Calculated properties

Task: estimate the rev-vdW-DF2 result for Bi4Ga4Se8TeS3 [Pm].
Answer: volume 27.2 Å³ per atom

Task: estimate the r2SCAN result for beta-Cr2N [P-31m] (at 16 GPa).
Answer: volume 9.1 Å³ per atom
In the lab, Cr2N (P-31m) at ambient pressure shows a volume of 9.97 Å³/atom (diffraction).